{"compound": "Au", "system": "uniaxial strain ε = +1.6% along [001]", "method": "PBE", "cell volume per atom [A^3/atom]": 18.2, "expt.": "unstrained Au (Fm-3m): volume 16.96 Å³/atom (diffraction)"}